Simulation summary

Within DFT-r2SCAN, BaSrZnBi2 (#36) is found to have an average volume per atom of 35.8 Å³ per atom. IrCo7 (#166) was studied in SevenNet-0 (machine-learned potential), where its average volume per atom equals 11.6 Å³ per atom. Within DFT-r2SCAN, Ge8Sn4SeSTe10 (#8) is found to have an average volume per atom of 28.7 Å³ per atom. Ni2B (I4/mmm) was studied in DFT-r2SCAN, where its average volume per atom equals 9.3 Å³ per atom. In experiments on Ni2B (I4/mcm), the volume is 8.82 Å³/atom (diffraction). RhMn3Se8 (#164) was studied in rVV10, where its average volume per atom equals 20.9 Å³ per atom. Hg6ZnCdTe8 (#1) was studied in Stillinger-Weber (force field), where its average volume per atom equals 33.0 Å³ per atom. CrMnRh6 (P4/mmm) was studied in DFT-r2SCAN, where its average volume per atom equals 13.7 Å³ per atom. Within DFT-HSE06, Na4TlI5 (Immm) is found to have an average volume per atom of 36.6 Å³ per atom. Within vdW-DF3-opt2, MgZn2Se2Te (Cm) is found to have an average volume per atom of 25.9 Å³ per atom. Within MACE-MPA-0 (machine-learned potential), NiAl (P3m1) is found to have an average volume per atom of 12.8 Å³ per atom. When NiAl (Pm-3m) is measured, the volume is 11.96 Å³/atom (diffraction). Within DFT-PBEsol, ScPd6PbGe (#174) is found to have an average volume per atom of 16.1 Å³ per atom. CaMg5P4 (#164) was studied in BEEF-vdW, where its average volume per atom equals 20.7 Å³ per atom. Ir3Pt2Ni (#2) was studied in DFT-PBEsol, where its average volume per atom equals 13.8 Å³ per atom. V4PdAu3Ni16 (#215) was studied in DFT-PBEsol, where its average volume per atom equals 11.7 Å³ per atom. SrLa5Au6 (Cmmm) was studied in DFT-PBEsol, where its average volume per atom equals 25.9 Å³ per atom. V5MoRu2C2N2 (#5) was studied in DFT-r2SCAN, where its average volume per atom equals 10.9 Å³ per atom. Hf4ZrTiN4O6 (#8) was studied in DFT-PBEsol, where its average volume per atom equals 13.5 Å³ per atom. Within DFT-r2SCAN, TlPbBr3 (#63) is found to have an average volume per atom of 35.2 Å³ per atom. Within DFT-r2SCAN, Sc4HfRu (#123) is found to have an average volume per atom of 21.9 Å³ per atom. Within DFT-PBEsol, Ba2Sr2ZnHgBi4 (#8) is found to have an average volume per atom of 35.0 Å³ per atom. Within PET-OMat-S (machine-learned potential), Fe3CoRh4As8 (Cm) is found to have an average volume per atom of 14.7 Å³ per atom. Mg3Au2In4 (#12) was studied in MACE-MPA-0 (machine-learned potential) (remark: doubtful: it relaxed to a cell whose proportions differ from the given one's by over 8%), where its average volume per atom equals 23.3 Å³ per atom. Within DFT-r2SCAN, RbInPo (P21/m) is found to have an average volume per atom of 42.1 Å³ per atom. Within DFT-HSE06, LaSb2O4I (#123) is found to have an average volume per atom of 18.2 Å³ per atom.